{"formula": "CaTi2O4 (calcium titanium oxide)", "sg": "Cmcm", "xc": "r²SCAN+U", "density [g/cm^3]": 4.28, "energy above the convex hull of competing phases [meV atom⁻¹]": -68}
{"formula": "intermetallic K2HgSn", "sg": "Cmcm", "xc": "HSE06 with spin-orbit coupling", "offset of the lowest direct bandgap above the fundamental bandgap (HSE06 hybrid functional with spin–orbit interaction) [eV]": 0.27, "spin–orbit lowering of the HSE06 gap E_g [eV]": 0.00}
{"formula": "Co2Al2Cr7S16 (cobalt aluminum chromium sulfide)", "sg": "R3m", "xc": "r2SCAN meta-GGA", "density [g/cm^3]": 3.63, "energy above the convex hull of competing phases [meV atom⁻¹]": 18, "cohesive energy per atom [eV/atom]": 4.27}
{"formula": "PaAs2 (protactinium arsenide)", "sg": "P4/nmm", "xc": "DFT (PBEsol)", "E_f [eV/atom]": -0.94}
{"formula": "K2Bi2MnTe5", "sg": "Cm", "xc": "r2SCAN meta-GGA", "max. atomic moment [Bohr magnetons]": 4.46, "net magnetization [T]": 0.00, "FM stabilisation energy against the most favourable competing order [meV per magnetic atom]": -54.5}
{"formula": "vacancy-ordered double perovskite Rb2PtBr6", "sg": "Fm-3m", "xc": "HSEsol", "total magnetic moment per atom [μB per atom]": 0.00}
{"formula": "intermetallic SmAu4Tl2", "sg": "I4/mmm", "xc": "r2SCAN meta-GGA", "volume [A^3/atom]": 22.1}
{"formula": "NaLuO2 (sodium lutetium oxide)", "sg": "R-3m", "xc": "G₀W₀@r²SCAN (with r²SCAN's spin-orbit coupling added)", "computed min. direct gap (G0W0, incl. SOC) [eV]": 6.29, "computed difference between the direct and fundamental band gaps (G0W0+SOC) [eV]": 0.00}
{"formula": "Ba2TlO (barium thallium oxide)", "sg": "I4/mcm", "xc": "DFT (PBE)", "volume [A^3/atom]": 36.3}
{"formula": "MgSnP2 (magnesium tin phosphide)", "sg": "Pna21", "xc": "r2SCAN meta-GGA", "total magnetic moment per atom [μB per atom]": 0.00}
{"formula": "GdBiThO2 (gadolinium bismuth thorium oxide)", "sg": "Cmce", "xc": "r2SCAN meta-GGA", "total magnetic moment per atom [μB per atom]": 0.00}
{"formula": "Sr2GeWO6", "sg": "R3", "xc": "r²SCAN+rVV10", "E_f [eV/atom]": -2.56}
{"formula": "ZrVW8", "sg": "R-3m", "xc": "DFT (PBE)", "volume [A^3/atom]": 16.3}
{"formula": "Cs2Sn3Se7", "sg": "P1", "xc": "r²SCAN+rVV10", "E_f [eV/atom]": -0.74}
{"formula": "TlBiSeI2", "sg": "P21/m", "xc": "rev-vdW-DF2", "total magnetic moment per atom [μB per atom]": 0.00}
{"formula": "LiPtAuZn", "sg": "I4/mmm", "xc": "r²SCAN+rVV10", "shear modulus μ [GPa]": 48, "Young modulus [GPa]": 127}
{"formula": "CrSbF8", "sg": "C2221", "xc": "r²SCAN+U", "density [g/cm^3]": 3.79, "energy above the convex hull of competing phases [meV atom⁻¹]": 0}
{"formula": "MgHfF6 (magnesium hafnium fluoride)", "sg": "Fm-3m", "xc": "an optimally tuned hybrid (PBE-based, with a spin-orbit correction)", "computed direct–fundamental bandgap difference (optimally tuned hybrid functional) [eV]": 0.00}
{"formula": "CdSiP2", "sg": "I-42d", "xc": "r2SCAN meta-GGA", "shear modulus μ [GPa]": 43, "Young modulus [GPa]": 109}
{"formula": "CsK3Se (cesium potassium selenide)", "sg": "Pm-3m", "xc": "DFT (PBE)", "total magnetic moment per atom [μB per atom]": 0.00}
{"formula": "CsAlTiO4", "sg": "F-43m", "xc": "r2SCAN meta-GGA", "pressure coefficient dν/dP of the highest optical mode at Γ [cm⁻¹ per GPa]": 13.90, "Grüneisen parameter γ of the highest Γ-point mode": 1.42, "pressure coefficient of the highest-frequency Raman mode [cm⁻¹ per GPa]": 13.90, "minimum Grüneisen parameter of zone-center modes above 50 cm⁻¹": -0.72, "bulk modulus B under hydrostatic conditions [GPa]": 99, "maximum zone-center phonon frequency without the nonanalytic correction [cm⁻¹]": 973}
{"formula": "Na2Rh2F13 (sodium rhodium fluoride)", "sg": "P1", "xc": "r2SCAN meta-GGA", "E_f [eV/atom]": -1.86}
{"formula": "SrZn2P2 (strontium zinc phosphide)", "sg": "P-3m1", "xc": "r2SCAN meta-GGA", "ε_∞ (r2SCAN)": 9.52}
{"formula": "Na3BO3", "sg": "P63/m", "lab value": "Na3BO3 (P21/c): volume 12.18 Å³/atom (diffraction)", "xc": "DFT (PBE)", "volume [A^3/atom]": 12.7}
{"formula": "Cs3AuC4 (cesium gold carbide)", "sg": "R-3m", "xc": "HSE06 hybrid DFT", "computed energy band gap [eV]": 3.83}
{"formula": "LiLaNi4Si3 (lithium lanthanum nickel silicide)", "sg": "Cmcm", "xc": "r2SCAN meta-GGA", "volume [A^3/atom]": 14.3}
{"formula": "HgPt3S4 (mercury platinum sulfide)", "sg": "P2/m", "xc": "r2SCAN meta-GGA", "shear modulus μ [GPa]": 19, "Young modulus [GPa]": 54}
{"formula": "CsEuBr3 (cesium europium bromide)", "sg": "Pnma", "xc": "r²SCAN+rVV10", "remark": "the magnetic order is undecided", "total magnetic moment per atom [μB per atom]": 1.40}
{"formula": "CsSrBrCl2", "sg": "P4/mbm", "xc": "r²SCAN+rVV10", "E_f [eV/atom]": -2.55}
{"formula": "CaPbMn2O6", "sg": "Pmn21", "xc": "r²SCAN+U", "max. atomic moment [Bohr magnetons]": 3.01, "net magnetization [T]": 0.64, "unsigned degree of spin polarisation at E_F [%]": 49}
{"formula": "tetragonal BaMoO4", "lab value": "density 5.01 g/cm³ (tetragonal, 298 K)", "xc": "DFT (PBE)", "density [g/cm^3]": 4.77, "energy above the convex hull of competing phases [meV atom⁻¹]": -149, "cohesive energy per atom [eV/atom]": 6.03}
{"formula": "NaLi3TiSe4 (sodium lithium titanium selenide)", "sg": "P-43m", "xc": "HSEsol", "computed energy band gap [eV]": 3.16}